DFT results

| formula | symmetry | case | method | result | expt. |
|---|---|---|---|---|---|
| (H3O)2Ca(SO4)2 | C2 | - | r2SCAN+rVV10 | formation energy per atom -1.5 eV/atom | - |
| AlB4O6N | P6_3mc | - | r²SCAN | crystal density 3.31 g/cm^3; energy relative to competing phases -48 meV/atom; E_coh per atom 6.76 eV/atom | - |
| monazite-type CaSO4 | P2_1/c | - | G₀W₀@r2SCAN, before the exciton | calculated G₀W₀ quasiparticle gap (excitonic effects neglected) 9.85 eV | - |
| Na2V2OSe2 | I4/mmm | - | r2SCAN+rVV10 | net spin moment 0.0 μB per atom | - |
| elpasolite Cs2NaLuF6 | - | - | r2SCAN+rVV10 | crystal density 5.46 g/cm^3; energy relative to competing phases -47 meV/atom; E_coh per atom 4.90 eV/atom | - |
| LiGdSiS4 | I-4 | - | r²SCAN | crystal density 3.68 g/cm^3; E_coh per atom 4.64 eV/atom | - |
| HfRu2Be3 | P6/mmm | - | GGA-PBE | atomic volume 13 Å³/atom | - |
| Sc6NiSi3 | Amm2 | - | r²SCAN | crystal density 3.59 g/cm^3; energy relative to competing phases 66 meV/atom; E_coh per atom 4.96 eV/atom; total density of states (TDOS) at E_F 0.50 per eV per atom | - |
| chalcopyrite MgGeP2 | - | - | HSE06 | calculated VBM–CBM gap 2.1 eV | MgGeP2 (sphalerite, F-43m): band gap = 2.0 eV |
| YMn2PdO6 | Cmmm | - | r2SCAN+U | maximum on-site magnetic moment 3.27 μB; magnetization 0.72 T; abs(P(E_F)) 100 %; magnetic energy difference ΔE = E_other − E_FM (lowest-energy other order) 26 meV per magnetic atom | - |
| Ge2SeS | R3m | - | DD-RSH-CAM with spin-orbit coupling | calculated VBM–CBM gap 0.4 eV | Ge2SeS (alloy, Pnma): band gap = 1.28 eV (optical absorption) |
| SnHPO4 | P2_1/c | - | G0W0 with the Bethe-Salpeter equation (from r2SCAN) | calculated E_g^opt (G0W0+BSE) 5.15 eV; lowest direct excitonic transition energy from G₀W₀ and the Bethe–Salpeter equation 5.15 eV; calculated binding energy of the exciton associated with the optical gap 0.56 eV | - |
| Ba2FeWO6 | I4/mmm | - | r2SCAN+U | crystal density 7.44 g/cm^3; energy relative to competing phases -51 meV/atom | - |
| CoB2O4 | Imm2 | double counting: following, kelvin: 600 | PBEsol+DMFT at 600 K, paramagnetic | paramagnetic bandgap E_g calculated with DMFT 5.2 eV; largest long-lived local moment along one axis in paramagnetic DMFT 2.9 μB; largest instantaneous local magnetic moment along one axis from DMFT 2.92 μB | - |
| K2FeCl6 | I4/mmm | - | GGA-PBE | crystal density 2.41 g/cm^3; energy relative to competing phases 22 meV/atom; E_coh per atom 2.97 eV/atom | - |
| Rb2Ti2O5 | C2/m | - | r2SCAN+rVV10 | elastic shear modulus 35 GPa; Young's modulus 91 GPa | - |